HSE12s run on Hf4Zr4Ir4CoNi3 [P-43m] (remark: doubtful: it includes the strain energy of another functional's geometry) finished: energy of mixing from HfZrIrCo and HfZrIrNi in the F-43m structure = 2.717 meV/atom
mBEEF run on monoclinic Ni3Se4O10Cl2 [C2/m] (remark: not the ground state) finished: largest spin moment on one atom = 1.672 μB
DFT-HSE06 run on CaPS3 [P21/c] finished: lattice constant a = 6.599 Å, lattice constant b = 7.327 Å, lattice constant c = 11.16 Å; vs experiment: a = 6.532, b = 7.281, c = 11.101 Å (on the paper's own axes)
DFT-PBEsol run on tetragonal HfTi5N6 [P4/mmm] finished: density of states within about 0.4 eV of the Fermi level = 0.405 states/eV per atom
DFT-PBEsol run on rhombohedral Zn5Se3Te2 [R3m], (11-20) slab, 6.2 Å thick film finished: ionization energy = 5.45 eV
r²SCAN+D4 run on tetragonal Ga2Se2Te [I41md], Te-site Sb (Sb_Te), 1 out of 6 finished: substitution energy = 1.26 eV
DFT-HSE06 run on hexagonal Ag3Te [P63/mmc], (10-11) slab, 10.6 Å thick film (remark: doubtful: it includes the strain energy of another functional's geometry) finished: surface energy = 0.17 J/m2
r²SCAN+SOC run on Sc6RuBi2 [P-62m], neutral Ru-on-Bi antisite, 27-atom cell finished: density of states within about 0.4 eV of the Fermi level = 0.902 states/eV per atom
DFT-PBEsol run on rhombohedral Pb4SnSeTe4 [R-3m], Sn-site Ge (Ge_Sn), 1 out of 4 finished: substitution energy = 0.54 eV
DFT-HSE06 run on AuPO4 [C2/c] finished: volume = 14.6 Å³/atom
SCAN+rVV10 run on hexagonal Mg7Zn [P-6m2] (remark: doubtful) finished: density of states within about 0.4 eV of the Fermi level = 0.315 states/eV per atom
DFT-r2SCAN run on orthorhombic RhGeTe [Pbca], (010) slab, 9.6 Å thick film finished: work function = 4.58 eV
DFT-HSE06 run on tetragonal Ca2Pt3CuGa4 [P-4m2], neutral Ga-on-Pt antisite defect (Ga_Pt) (4-fold site), 30-atom simulation cell finished: density of states within about 0.4 eV of the Fermi level = 0.378 states/eV per atom
DFT-r2SCAN run on post-perovskite magnesium metagermanate [Cmcm] finished: formation energy = -2.26 eV/atom; vs experiment: MgGeO3 (phase not stated): formation enthalpy = -1208.3 kJ/mol, or -2.5046 eV/atom (298 K)
r²SCAN+SOC run on trigonal Ti2W [P-3m1] finished: density of states within about 0.4 eV of the Fermi level = 1.309 states/eV per atom
DFT-PBEsol run on orthorhombic SrCa2Ir [Cmcm], neutral Ir vacancy (V_Ir), 24-atom cell, μi = μi(pure element) finished: formation energy = 0.99 eV
AM05 run on L12 Fe3Ga [Pm-3m], Ga-site Sc (Sc_Ga), 1 out of 8 finished: density of states within about 0.4 eV of the Fermi level = 0.754 states/eV per atom, spin polarisation near the Fermi level = -35.20 %, net spin moment of the cell = 54.92 μB, largest spin moment on one atom = 2.306 μB
DFT-r2SCAN run on monoclinic RhCuSe4 [P2/m], (100) slab, 19.2 Å thick film finished: computed band gap = 0.00 eV
mBEEF run on hexagonal WAl5 [P6322], W-site Sn (Sn_W), 1 out of 8 finished: density of states within about 0.4 eV of the Fermi level = 0.300 states/eV per atom
DFT-PBEsol run on trigonal Co2PtNiCu4 [P3m1] finished: lowest optical phonon at the zone centre (negative if imaginary) = 38.02 cm⁻¹
v2-sregTM run on monoclinic V9Mo2 [C2/m] finished: density of states within about 0.4 eV of the Fermi level = 1.343 states/eV per atom
DFT-r2SCAN run on monoclinic FePSe [P21/c] finished: lattice constant a = 5.710 Å, lattice constant b = 5.685 Å, lattice constant c = 5.768 Å
DFT-HSE06 run on ZrSn2Se6, Se-site P (P_Se) in a sheet, 1 out of 24 finished: substitution energy = 2.31 eV
DFT-HSE06 run on tetragonal Y8Si5As [I-4], neutral As-on-Si antisite defect (As_Si) (site 1 of 2), 28-atom cell, μi = μi(pure element) (remark: doubtful: it includes the strain energy of another functional's geometry) finished: formation energy = -1.39 eV
DFT-HSE06 run on Pd5SnTe2, neutral Pd vacancy (V_Pd) (10-fold site) in a sheet, 32-atom cell, μi = μi(pure element) (remark: doubtful: it includes the strain energy of another functional's geometry) finished: formation energy = 1.55 eV
DFT-r2SCAN run on orthorhombic Ta2WTiC4 [Cmmm], neutral Ti vacancy (V_Ti), 32-atom simulation cell finished: density of states within about 0.4 eV of the Fermi level = 0.316 states/eV per atom
vdW-DF3-opt2 run on monoclinic Hf2Mo3Si4 [P21/c], (100) slab, 12.5 Å thick film (remark: doubtful: it includes the strain energy of another functional's geometry) finished: surface energy = 2.21 J/m2
DFT-PBEsol run on CaMgTaN3 [P21/m] (remark: doubtful) finished: mean electronic relative permittivity = 8.830, long-wavelength refractive index (mean over directions) = 2.972
HSE06+D3 run on hexagonal InGaSeTe [P63mc], 2D form, number of layers: 1 finished: cleavage energy = 0.19 J/m2
DFT-PBEsol run on trigonal SrGaSiH [P3m1] finished: computed widest gap near the Fermi level = 0.262 eV, computed gap between filled and empty levels = 0.262 eV
r²SCAN+D4 run on tetragonal GaAlPSb [P-4m2], neutral Al-on-Ga antisite defect (Al_Ga), 32-atom cell, μi = μi(pure element) finished: formation energy = -0.24 eV
DFT-PBEsol run on monoclinic MgZnSiO4 [P2/m] finished: elastic Debye temperature = 689.6 K